First-principles data

With r²SCAN+rVV10, we obtain for ThBi2 [P4/nmm] a bulk elastic modulus of 72 GPa. With r²SCAN+U, we obtain for Li5Fe3O8 [C2/m] a calculated energy gap of 0.40 eV. Calculations on Ba2CaMoO6 [Fm-3m] with r²SCAN yield a formation enthalpy of -2.95 eV atom⁻¹. With r²SCAN+rVV10, we obtain for AgSn2IrS6 [C2/m] an energy release (−ΔE) on reactive uptake of O2 of 4.27 eV per molecule and a first-step gravimetric O2 capacity of 8.8 %. With r²SCAN+U, we obtain for MnPtO4 [I41md] a ΔE vs. competing phases of 20 meV/atom. Calculations on SrReO3 [Pm-3m] with r²SCAN yield a total magnetic moment per atom of 0.00 Bohr magnetons per atom. Calculations on ScMnGe [P-62m] with r²SCAN yield a formation enthalpy of -0.68 eV atom⁻¹. With r²SCAN+rVV10, we obtain for NdPdSb2 [P4/nmm] (remark: 4f moments left out) a total magnetic moment per atom of 0.00 Bohr magnetons per atom. With r²SCAN, we obtain for LaMn4As12 [Im-3] (nonmagnetic calculation) a formation enthalpy of -0.20 eV atom⁻¹. With PBEsol, harmonic, we obtain for CoAl3O6 [R3] a minimum PBEsol ω_opt at Γ (< 0 if imaginary) of 209 1/cm, a GGA-PBEsol frequency of the top Gamma-point phonon excluding the LO shift of 773 1/cm, a PBEsol-calculated frequency of the lowest-lying cell-doubling phonon (negative for an unstable mode) of 102 1/cm, a PBEsol frequency of the most unstable phonon mode (negative, or 0 if no mode is unstable) of 0 1/cm, an ω_max (PBEsol phonons) of 814 1/cm and an average phonon wavenumber in GGA-PBEsol of 478 1/cm. With HSE06, we obtain for Lu2SbO3Br3 [P-3m1] a calculated direct band gap of 2.70 eV. With vdW-DF3-opt2, we obtain for RbKO [R-3m] an exfoliation energy (E_exf) of 6.7 meV/Å^2. With r²SCAN+U, we obtain for MnGeO2 [C2/c] a total magnetic moment per atom of 0.00 Bohr magnetons per atom. Calculations on Cs2LiBi [Cmcm] with HSE06 yield a calculated direct band gap of 1.13 eV. Calculations on CuZn2GaTe4 [Pmn21] with r²SCAN+rVV10 yield a total magnetic moment per atom of 0.00 Bohr magnetons per atom. With PBE, we obtain for TiVN2 [R-3m] a bulk elastic modulus of 274 GPa. Calculations on PbPdO2 [Imma] (nonmagnetic calculation) with PBE yield a calculated energy gap of 0.00 eV. Calculations on Li2SiO3 [C2/m] with PBE yield a total magnetic moment per atom of 0.00 Bohr magnetons per atom. Experiment gives SiP2 (Pa-3) a volume of 15.36 Å³/atom (diffraction). With PBE, we obtain for pyrite-type SiP2 [Pa-3] a V/N of 15.8 Å³ per atom. With r²SCAN+rVV10, we obtain for Cs2AsCl5 [Cmcm] a density of 3.16 g/cc and an energy of cohesion of 3.07 eV atom⁻¹. With r²SCAN, we obtain for HfCuAl [Imma] a formation enthalpy of -0.40 eV atom⁻¹. Calculations on ZrTiS6 [Pm] with vdW-DF-cx yield a V/N of 19.3 Å³ per atom. Calculations on TlBiCdTe3 [P-3m1] with r²SCAN+rVV10 yield a calculated direct band gap of 0.92 eV. With PBE, we obtain for KWO3 [Pm-3m] an elastic shear modulus of 124 GPa and an elastic modulus of 310 GPa.